ordered In0.5Ga0.5As0.75Sb0.25 (P3m1) (under 2 GPa) was studied in GFN1-xTB (tight binding) (remark: without LO-TO splitting), where its highest Γ-point phonon frequency equals 263 cm^-1.
Within DFT (PBEsol), Au2Cu3 (I4/mmm) (under 6 GPa) (remark: without LO-TO splitting) is found to have a highest Γ-point phonon frequency of 229 cm^-1.
Within rVV10, 3R-niobium disulfide (R3m) (remark: without LO-TO splitting) is found to have a highest Γ-point phonon frequency of 369 cm^-1. In experiments on it, the highest zone-centre phonon is 450 cm⁻¹ (3-layer polytype, Raman spectroscopy).
AgBO2 (C2/c) was studied in r2SCAN+D3(BJ) (remark: without LO-TO splitting), where its highest Γ-point phonon frequency equals 1241 cm^-1.